First-principles data

With HSE06@PBE, we obtain for CaIrO3-type Ga2O3 (Cmcm) a calculated energy gap of 3.0 eV. Experimentally, Ga2O3 (β, C2/m) has a band gap of 4.8 eV (298 K).
Calculations on rock-salt TaC (Fm-3m) with DFT (PBE) (remark: without LO-TO splitting) yield a top zone-centre optical mode of 538 cm^-1.
Calculations on Zr2HfO6 (I4/mmm) with DFT (PBEsol) yield a formation enthalpy of -3.5 eV per atom.
Calculations on VN (Fm-3m) (on the lattice of NbN) with DFT (PBE) yield a D(E) averaged from about 0.2 eV below to about 0.2 eV above EF of 1.306 states/eV per atom, a mean magnitude of the group velocity on the Fermi surface of 2.677 10⁵ m/s, a degree of spin polarisation around EF of 56.75 % and a maximum local spin moment of 1.089 μB.
With CHGNet 0.3.0 (machine-learned potential), we obtain for La2CdTiO6 (Fm-3m) a lowest zone-center optical phonon frequency (negative if imaginary) of -313.9 cm^-1.
With DFT-LDA, we obtain for L12 TiPt3 a volume of 14 Å3/atom. Experiment gives it a volume of 14.80 Å³/atom (diffraction).
Calculations on CdHgZn2S4 (Cm) (at 1.5 GPa) with r2SCAN meta-GGA yield a longest Hg bond length in the first coordination shell of 2.534 angstrom and a (V − V0)/V0 of -2.155 %.
With DFT (PBE), we obtain for cuprite Cu2O a cell length a of 4.308 angstrom, a ρ_calc of 5.942 g/cc and a nearest-neighbor distance averaged over all atoms of 1.866 angstrom. As measured, Cu2O (Pn-3m) has a = 4.25 Å and a density of 6 g/cm³ (cubic, 298 K).
With DFT (PBE), we obtain for Ag5CuSn2 (Pmm2) a cell length a of 4.816 angstrom, a cell parameter along the b axis of 5.948 angstrom, a unit-cell parameter c of 5.215 angstrom, a ρ_calc of 9.341 g/cc and a nearest-neighbor distance averaged over all atoms of 2.925 angstrom.
Calculations on AgInCuSn (Pm) (at 1 GPa) with SCAN yield a D(E) averaged from about 0.2 eV below to about 0.2 eV above EF of 0.333 states/eV per atom.
With GFN1-xTB (tight binding), we obtain for TaMo3S8 (P-6m2) (+4.5% biaxial strain in the (0001) plane) (remark: doubtful: it relaxed to a cell whose proportions differ from the given one's by over 8%) a D(E) averaged from about 0.4 eV below to about 0.4 eV above EF of 0.253 states/eV per atom, an E_strain of 39.59 meV per atom and an avg. in-plane stress (+ = tension) of 7.382 GPa.
Calculations on cubic Laves phase CaPt2 with vdW-DF2 yield a bulk modulus K of 103 GPa.